| compound | space group | case | functional | computed band gap [eV] | measured |
|---|---|---|---|---|---|
| epsilon-GaTe | P-6m2, No. 187 | ultrathin sheet, 1 layer thick | r²SCAN+D4 | 1.82 | GaTe (C2/m): band gap = 1.67 eV (nanostructure, 4 layers, room-temperature photoluminescence peak) |
| GeSn2SiO8 | Pmmm, No. 47 | - | HSE06@PBE | 2.90 | - |
| MoNi | - | (101) film, about 11 Å thick ({111} on the underlying cubic axes) | DFT (LDA) | 0.00 | - |
| H-LaBO3 | - | (010) surface plane, 10.3-Å-thick slab | DFT-HSE06 | 5.49 | - |
| SrCaPt2Cd | Imm2 | - | DFT-PBE | 0.00 | - |
| chalcopyrite CuInSe2 | - | (110) surface plane, 4.1-Å-thick slab | DFT-HSE06 | 2.15 | bulk CuInSe2 (tetragonal, I-42d): band gap = 1.01 eV (direct) |
| WSeTe | P-3m1 | - | HSE06@PBE | 0.60 | - |
| rock-salt KF | - | (001) surface plane, 16.0-Å-thick slab | DFT-PBEsol | 5.31 | bulk KF (Fm-3m): band gap = 11.0 eV |
| FeO | Fm-3m | - | revTPSS | 0.00 | - |
| ordered InSe0.5S0.5 | P3m1, No. 156 | ultrathin sheet, 3-layer | HSE06@PBE | 1.55 | - |
| ZrHf2TiO8 | C222 | - | DFT-HSE06 | 4.49 | - |
| Li4SrB2O6 | P42/mnm, No. 136 | - | HSE06@PBE | 5.83 | - |
| Cu2GaBSe4 | I-4 | (100) surface, 10.8 Å film | DFT-PBEsol | 0.29 | - |
| Ta2NbCN2 | Amm2 | (010) surface, 9.2 Å film | DFT (LDA) | 0.00 | - |
| CaZrS3 | Pnma, No. 62 | (010) surface plane, 7.4-Å-thick slab | HSE06@PBE | 2.37 | - |
| BiSbTe3 | R3m, No. 160 | ultrathin sheet, 1 layer thick | DFT-HSE06 | 1.16 | - |
| Ti3TaNi2Al6 | P2/m | (100) surface, 20.2 Å film | DFT-PBE | 0.00 | - |
| InAlO3 | R3c | - | HSE06@PBE | 3.81 | - |
| Ge2BiSbTe5 | Cm, No. 8 | (010) surface plane, 9.1-Å-thick slab | DFT (LDA) | 0.16 | - |
| MgGeSn2O6 | R3, No. 146 | - | DFT-HSE06 | 2.96 | - |
| MoPt2-type VPt2 | Immm | (001) surface, 4.2 Å film | WC | 0.00 | - |
| CdTe | - | (110) surface plane, 11.5-Å-thick slab | HSE06@PBE | 2.04 | bulk CdTe (cubic, F-43m): band gap = 1.45 eV |
| wolframite InTaO4 | P2/c, No. 13 | (001) surface plane, 10.3-Å-thick slab | DFT-HSE06 | 4.38 | - |
| ZnGeO3 | R32, No. 155 | - | HSE06@PBE | 3.16 | - |